| crystal | space group | case | method | remark | result | experiment |
|---|---|---|---|---|---|---|
| ordered Mg0.5Cd0.5Ga2O4 | F-43m | uniaxially strained by -2% along [110] | DFT-PBEsol | - | electron effective mass 0.24 m0 | - |
| InAlSn2O6 | R3 | +1% biaxial strain in the (0001) plane | DFT-PBEsol | - | electron effective mass 1.26 m0 | - |
| Cr4MgS8 | R3m | uniaxially strained by +1.5% along [11-20] | DFT-PBE | - | cell length a 6.899 Å; c lattice constant 17.26 Å; crystallographic density Dx 3.391 g/cm^3; average nearest-neighbor distance ⟨dNN⟩ 2.382 Å; minimum first-shell coordination distance d_min of Mg 2.510 Å; longest Mg–X distance (X = first-shell neighbor) 2.561 Å | - |
| ordered MoS0.5Se1.5 | P-3m1 | - | GFN1-xTB (tight binding) | doubtful: it relaxed to a cell whose proportions differ from the given one's by over 8% | mean atomic volume 19.7 A^3/atom | - |
| Pt3Au | Pm-3m | - | DFT-PBEsol | - | formation energy per atom 0.06 eV/atom | - |
| Sn3Cu2Ni6Pd | P-3m1 | (0001) biaxial strain, ε = -1.5% | DFT-PBE | - | density of states N(E) averaged over approximately EF ± 0.4 eV 0.551 states/eV per atom | - |
| PtVS4 | P2/m | - | PBE+D3(BJ) | - | mean atomic volume 17.4 A^3/atom | - |
| Y2Ge2O7 | C2/m | - | HSE06@PBE | - | calculated VBM–CBM gap 5.90 eV | - |
| HfSiO4 | C2 | - | PBEsol+U | - | calculated VBM–CBM gap 4.83 eV | HfSiO4 (amorphous): band gap = 6.0 eV |
| NiSi2 | Fm-3m | -1.5% biaxial strain in the (001) plane | GFN1-xTB (tight binding) | - | mean atomic volume 15.0 A^3/atom | unstrained NiSi2 (Fm-3m): volume = 13.17 Å³/atom (diffraction) |
| Ti2Mo9Cu | C2/m | - | SevenNet-0 (machine-learned potential) | - | lowest q = 0 optical phonon frequency ν_opt (minus sign if imaginary) 76.33 cm^-1 | - |
| rutile-type WO2 | - | - | DFT (LDA) | - | density of states N(E) averaged over approximately EF ± 0.2 eV 0.261 states/eV per atom | - |
| Cr2SiO5 | Cmc2_1 | - | PBE+U | - | formation energy per atom -2.52 eV/atom | - |
| ZrO2 | C2/m | - | SevenNet-l3i5 (machine-learned potential) | - | bulk modulus B 155 GPa | ZrO2 (P21/c): bulk modulus = 159 GPa (powder, 298 K, synchrotron X-ray diffraction under hydrostatic pressure) |
| ordered Al0.5Ga0.5As | Pm | - | SevenNet-l3i5 (machine-learned potential) | - | formation energy per atom -0.42 eV/atom | - |
| VTiNb2O8 | Cm | uniaxially strained by -0.75% along [001] | DFT (LDA) | - | cell length a 12.29 Å; length of lattice vector b 3.858 Å; c lattice constant 6.477 Å; crystallographic density Dx 4.663 g/cm^3; average nearest-neighbor distance ⟨dNN⟩ 1.878 Å; minimum first-shell coordination distance d_min of Ti 1.755 Å | - |
| Ga3PAsSb | Cm | - | DFT-PBEsol | - | mean atomic volume 23.5 A^3/atom | - |
| PtSSe | P3m1 | P3m1 configuration, 25% heteroatomic pairs | PBE+D3(BJ) | - | density of states N(E) averaged over approximately EF ± 0.4 eV 0.210 states/eV per atom | - |
| NiCo3Si8 | Cmmm | uniaxially strained by +2% along [010] | GFN1-xTB (tight binding) | - | mean atomic volume 13.9 A^3/atom | - |
| A15 PtCr3 | - | initial symmetry P42/mmc | revTPSS | - | density of states N(E) averaged over approximately EF ± 0.2 eV 1.459 states/eV per atom; total-energy difference E − E_P63/mmc -9.23 meV/atom | - |
| AlB5N3P3 | Amm2 | - | GFN1-xTB (tight binding) | - | lowest q = 0 optical phonon frequency ν_opt (minus sign if imaginary) -316.7 cm^-1 | - |
| NiS | P4_2/mmc | using the PtS cell parameters | DFT (LDA) | - | average electron speed at the Fermi level 1.663 10⁵ m/s; maximum atom-resolved spin moment 0.000 μB | unstrained NiS (P63/mmc): ordered moment = 1.45 μB (powder, for Ni, 4.2 K, neutron diffraction) |
| ZnCoO2 | P3m1 | - | rigid-ion Morse (force field) | not the ground state | mean atomic volume 11.8 A^3/atom | - |
| GeCdZn2O4 | Pm | - | optB88-vdW | - | electron effective mass 1.08 m0 | - |